Calculations on monoclinic PdTeI₂ in P2₁/m with r2SCAN+rVV10 yield a magnetization M of 0.00 Bohr magnetons per atom.
With r2SCAN's bands fitted to HSE06's (with spin-orbit coupling), we obtain for monoclinic InGa₂Te₃ in C2/m a HSE06+SOC band gap of the bands used of 1.67 eV.
With r2SCAN+rVV10, we obtain for a (011̄2)-oriented rhombohedral elemental bismuth surface an E_surf of 0.42 J/m2. In experiments on Bi (phase not stated), the mean surface energy is 0.55 J/m² (523 K, approximate value).
With phonons alone in r2SCAN, at 300 K, we obtain for monoclinic Sc₆Te₂S in P2₁/c an electron MFP at 300 K from r²SCAN of 2.1 nm.
Calculations on a (202̄1)-oriented trigonal Y₃Ga₃Al₂SnO₁₄ surface in P321 with DFT (r2SCAN) yield an E_surf of 1.36 J/m2.
Calculations on perovskite calcium zirconium sulfide with r2SCAN+rVV10 yield a compression modulus of 76 GPa.
Calculations on monoclinic Sc₅HfN₄ in C2/m with DFT (r2SCAN) yield an intrinsic resistivity at 300 K of 53.7 uOhm cm.
With r2SCANh, we obtain for MgZnTi2O6 in R3 a computed lowest direct bandgap of 4.72 eV, a mass density of 4.59 g/cm^3 and an energy relative to competing phases of 5 meV/atom.
With r2SCAN+rVV10, we obtain for La3Ti4O12 in Amm2 a compression modulus of 196 GPa.
Calculations on orthorhombic Cu₂SiTe₂Se in Cmc2₁ with DFT (r2SCAN) yield a κL along a at 300 K (BTE, r2SCAN) of 4.92 W/(m K), a r2SCAN lattice thermal conductivity κL in the b direction at 300 K from the phonon Boltzmann equation of 4.84 W/(m K), a phonon thermal conductivity along the c axis at 300 K from r2SCAN Boltzmann transport calculations of 5.14 W/(m K), a Λ at κ_cum/κL = 0.5 (r2SCAN phonon BTE, 300 K) of 120.2 nm, an isotope-pure κph at T = 300 K, averaged over directions (BTE, r2SCAN) of 5.05 W/(m K) and a 4ph share of heat-carrying phonon scattering at T = 300 K in r2SCAN of 13.1 %.
Calculations on a (110)-oriented orthorhombic La₂ZrO₅ surface in Pnma with DFT (r2SCAN) yield an E_surf of 0.94 J/m2.
With linear response in r2SCAN, we obtain for rhombohedral Cu₅Ge in R32 a λ of 0.32.
With ensemble Monte Carlo (on r2SCAN's valleys corrected by HSE06), we obtain for GaAlN2 in P3m1 an electron velocity roll-off from the peak field Ep to 2E_p of 32 %, a maximum of the electron velocity–field curve of 2.83 10⁷ cm/s, a field E at which electron vd reaches 90% of v_max of 200 kV/cm, an electron mobility parallel to the electric field (Monte Carlo) of 1400 cm² V⁻¹ s⁻¹, an electron peak-velocity field of 290 kV/cm and an average carrier energy for electrons under a 100 kV/cm applied field of 0.085 eV.
Calculations on orthorhombic Ga₃AlN₄ in Pmn2₁ with G0W0 with spin-orbit coupling yield a computed band gap of 4.19 eV. When Ga3AlN4 (alloy, P63mc) is measured, the band gap is 3.95 eV (film, 106 nm, 300 K, spectroscopic ellipsometry).
Calculations on monoclinic Hf₂Sb₃Te in Cm with DFT (r2SCAN) yield a compression modulus of 81 GPa.
Calculations on Mg4CdTe5 in I-4 with r2SCAN+rVV10 yield a formation energy from the elements of -0.93 eV per atom.